Within PET-OMat-S (machine-learned potential), the (110) surface of half-Heusler ScNiSb (8.5 Å thick film) is found to have a surface energy of 1.3 J/m2.
The (100) surface of AgInBi (space group Immm) (4.2 Å film) was studied in HSE06 (remark: doubtful: it includes the strain energy of another functional's geometry), where its surface energy equals 0.5 J/m2.
The (100) surface of tetragonal YRh₂Sn (space group I4/mmm) (4.5 Å thick film) was studied in r²SCAN, where its work function equals 3.5 eV.
Experimentally, bulk TlGaSe2 (C2/c) has a band gap of 1.93 eV. The (100) surface of TlGaSe2 (space group I4/mcm) (8.0 Å film) was studied in HSE06, where its calculated band gap equals 1.5 eV.
Within MACE-MPA-0 (machine-learned potential), monoclinic Mg₅VO₆ (space group C2/m) is found to have a shear modulus (Hill average) of 96.77 GPa, a Young's modulus (Hill average) of 237.7 GPa, a Poisson's ratio (Hill average) of 0.228, a longitudinal speed of sound in a polycrystal of 8.586 km/s, a transverse speed of sound in a polycrystal of 5.096 km/s and an elastic Debye temperature of 780.6 K.
Within HSE06, a neutral V interstitial in RbVP2S7 (space group C2) (33-atom cell) is found to have a calculated widest gap near the Fermi level of 1.744 eV, a calculated gap between filled and empty levels of 1.744 eV, a net spin moment of the cell of 5 μB and a largest spin moment on one atom of 1.832 μB.
Within GGA-PBEsol, the (001) surface of orthorhombic YAu₃ (space group Pmmn) (15.3 Å thick film) is found to have a work function of 3.7 eV.
Niobium-site vanadium in tetragonal Ti₄Nb₄Rh (space group I4/mmm) (1/12 substitution) was studied in r²SCAN, where its substitution energy equals 0.1 eV.
The (110) surface of cubic Sc₂RhZn (space group Fm3̄m) (6.9 Å thick film) was studied in r²SCAN, where its work function equals 3.7 eV.
The (010) surface of monoclinic Ge₅S₂SeTe₂ (space group Cm) (5.9 Å thick film) was studied in HSE06 (remark: doubtful: it includes the strain energy of another functional's geometry), where its surface energy equals 0.2 J/m2.
Within r²SCAN, the (0001) surface of rhombohedral La₄Zn₂In (space group R3̄m) (8.4 Å thick film) is found to have a density of states within about 0.2 eV of the Fermi level of 1.411 states/eV per atom.
In the lab, Ba3PbO (Pm-3m) shows a = 5.459 Å (diffraction). Within r²SCAN, inverse perovskite Ba₃PbO is found to have a lattice constant a of 5.489 Å, a density of 6.377 g/cm³, a mean distance to the nearest neighbour of 2.972 Å and a mean distance from Pb to its 12 nearest neighbours of 3.881 Å.
triclinic Al₃Ga₂NP₄ (space group P1) was studied in HSE06, where its density equals 3.325 g/cm³, its mean distance to the nearest neighbour equals 2.145 Å, its lattice constant a equals 5.240 Å, its lattice constant b equals 6.402 Å, its lattice constant c equals 6.403 Å and its mean distance from Al to its nearest neighbour equals 1.928 Å.
Within rSCAN, monoclinic Ta₃VFe₄P₄ (space group Pm) (remark: doubtful: it includes the strain energy of another functional's geometry) is found to have an energy of formation of -0.7 eV/atom.
Ni3AgSn2Sb (space group Cm) was studied in GGA-PBEsol, where its energy of formation equals -0.1 eV/atom.
The (010) surface of monoclinic RbSb (space group P2₁/c) (14.3 Å thick film) was studied in HSE06 (remark: doubtful: it includes the strain energy of another functional's geometry), where its surface energy equals 0.4 J/m2.
Ag3Ga2Al6 (space group R-3m) was studied in MS-PBEl (remark: doubtful), where its density of states within about 0.4 eV of the Fermi level equals 0.335 states/eV per atom.
Within GGA-PBEsol, orthorhombic Ti₂Ta₂Pt₄Al₃Cu₅ (space group Fmm2) is found to have a volume of 14 Å³/atom.
tetragonal YSc₂In₃N₆ (space group P4mm) was studied in TASK, where its calculated widest gap near the Fermi level equals 1.262 eV and its calculated gap between filled and empty levels equals 1.262 eV.
Nitrogen-site carbon (site 1 of 3) in trigonal Al₅BN₃As₃ (space group P3m1) (1/12 substitution) was studied in mBEEF, where its density of states within about 0.4 eV of the Fermi level equals 0.066 states/eV per atom.
Within r2SCANh, a neutral lanthanum vacancy defect in orthorhombic LaLuAl₂O₆ (space group Imm2) (supercell size: 40 atoms) is found to have a calculated widest gap near the Fermi level of 4.632 eV, a calculated gap between filled and empty levels of 0.000 eV, a net spin moment of the cell of 2.986 μB and a largest spin moment on one atom of 0.680 μB.
The (001) surface of tetragonal Au₂Al (space group I4₁/amd) (5.7 Å thick film) was studied in LDA (remark: doubtful), where its work function equals 4.6 eV.
Within GGA-PBEsol, the (100) surface of tetragonal Mn₂FeNi (space group I4̄m2) (5.2 Å thick film) (remark: doubtful) is found to have a surface energy of 3.2 J/m2.
The (101) surface of Nb5AlSn2 (space group I4/mcm) (11.6 Å film) was studied in HISS, where its calculated band gap equals 0.0 eV.